Calculations on monoclinic MoHfGe₄ (#12) with PET-OMat-S (machine-learned potential) yield an average volume per atom of 16.7 Å^3/atom.
With r²SCAN0, we obtain for α-V₂Zn₂O₇ an average volume per atom of 13.0 Å^3/atom. As measured, V2Zn2O7 (C2/m) has a volume of 12.71 Å³/atom (diffraction).
Calculations on trigonal PtAgNaF₆ (#149) with rev-vdW-DF2 yield an average volume per atom of 15.3 Å^3/atom.
Calculations on orthorhombic Nb₃CN₂ (#38) with DFT-PBEsol yield an average volume per atom of 11.5 Å^3/atom.
With DFT-PBEsol, we obtain for fcc Pt an average volume per atom of 15.0 Å^3/atom. Measurements on it find a volume of 15.09 Å³/atom (diffraction).
Calculations on orthorhombic Ni₂Al₃ (#71) with PET-MAD-S 1.6 (machine-learned potential) yield an average volume per atom of 13.0 Å^3/atom.
With PET-OMat-S (machine-learned potential), we obtain for rhombohedral GaHf₂N (#166) an average volume per atom of 15.6 Å^3/atom.
With TM, we obtain for rhombohedral TaSc₆O₁₂ (#148) an average volume per atom of 11.5 Å^3/atom.